Simulation summary

ordered Al0.125Sc0.75In0.125N [C2/m, monoclinic] / LDA / average volume per atom 10.8 Å³/atom
Pb2Pd [I4/mcm, tetragonal], at 2 GPa / PBEsol / average volume per atom 22.4 Å³/atom; vs experimental value: Pb2Pd (I4/mcm) at ambient pressure: volume = 22.95 Å³/atom (diffraction)
ordered InAs0.5Sb0.5 [P3m1, trigonal] / MS2 / average volume per atom 31.3 Å³/atom
Os2KS6 [Fd-3m, cubic], at 8 GPa / r2SCAN / average volume per atom 20.8 Å³/atom
ordered Sc0.375Ga0.25Al0.375N [Cm, monoclinic] / MACE-MPA-0 (machine-learned potential) / average volume per atom 10.0 Å³/atom
ordered Ga0.4Al0.6P0.4As0.6 [Imm2, orthorhombic] / PET-OMAD-S+D3(BJ) (machine-learned potential) / average volume per atom 21.2 Å³/atom
Cd3HgSe4 [Cm] / PBEsol / average volume per atom 28.3 Å³/atom
ordered ZnS0.6Se0.2Te0.2 [Imm2, orthorhombic], -1.5% biaxial strain in the (001) plane / LAK / average volume per atom 22.5 Å³/atom
rocksalt LiCl [Fm-3m, cubic], -2% biaxial strain in the (110) plane / LDA / average volume per atom 14.9 Å³/atom; vs experimental value: unstrained LiCl (Fm-3m): volume = 17.00 Å³/atom (diffraction)
Al3PAsBi [Imm2, orthorhombic] / LDA / average volume per atom 24.0 Å³/atom
δ1-MoN, +1.6% biaxial strain in the (0001) plane / r2SCAN / average volume per atom 10.3 Å³/atom; vs experimental value: unstrained MoN (P63mc): volume = 10.01 Å³/atom (diffraction)
ordered Al0.25In0.75P [P-43m, cubic] / PBE+D3 / average volume per atom 24.8 Å³/atom
ordered Zr0.125Ti0.875N [C2/m, monoclinic], -0.5% biaxial strain in the (001) plane / PET-OMat-S (machine-learned potential) / average volume per atom 9.9 Å³/atom
AsGa2N3 [Imm2] / PBEsol / average volume per atom 12.6 Å³/atom
wolframite-type ScTaO4 [P2/c] / PBE / average volume per atom 12.0 Å³/atom
Pb2SbI [P3m1] / PBE / average volume per atom 42.6 Å³/atom
MnVSi2 [P21], -1.2% uniaxial strain along [010] / MACE-MPA-0 (machine-learned potential) / average volume per atom 12.4 Å³/atom
NiRuV2Si2 [R3m, rhombohedral] / PBEsol / average volume per atom 14.2 Å³/atom
ordered Al0.5Ga1.5O3 [R3, rhombohedral], +1.5% biaxial strain in the (0001) plane / LDA / average volume per atom 9.4 Å³/atom
Al2GaAs3 [I-4m2, tetragonal], +2% uniaxial strain along [001] / PBEsol / average volume per atom 23.0 Å³/atom
Mo3Nb [Cmmm, orthorhombic], +1% uniaxial strain along [010] / PET-OMat-S (machine-learned potential) / average volume per atom 16.4 Å³/atom
ZnCd3Mg2Te6 [C222, orthorhombic], +1% uniaxial strain along [100] / r2SCAN / average volume per atom 33.6 Å³/atom
ThNi2 [P6/mmm] / r2SCAN / average volume per atom 18.1 Å³/atom; vs experimental value: volume = 17.50 Å³/atom (diffraction)
AlB5P6 [Amm2, orthorhombic], at 2 GPa / r2SCAN+rVV10 / average volume per atom 16.3 Å³/atom
Cs2GeCl3I3 [R3m, rhombohedral] / SevenNet-l3i5+D3(BJ) (machine-learned potential) / average volume per atom 36.4 Å³/atom
rhombohedral double perovskite TaBiBa2O6 / r2SCAN / average volume per atom 15.8 Å³/atom
kieserite-type MgH2SeO5, -3% uniaxial strain along [010] / PET-OMat-S (machine-learned potential) / average volume per atom 11.2 Å³/atom
NiSb2 [Pnnm, orthorhombic] / PBE / average volume per atom 21.6 Å³/atom; vs experimental value: volume = 19.00 Å³/atom (diffraction)
Ga2InScO6 [R3, rhombohedral], -1% biaxial strain in the (0001) plane / LDA / average volume per atom 10.4 Å³/atom
W2CGe [R-3m] / PBEsol / average volume per atom 13.3 Å³/atom
Ge5SiN8 [R-3m], -3.6% uniaxial strain along [1-100] / LDA / average volume per atom 9.1 Å³/atom
ordered Mg1.5Cd0.5CuTe3 [Pm, monoclinic] / SevenNet-l3i5 (machine-learned potential) / average volume per atom 32.0 Å³/atom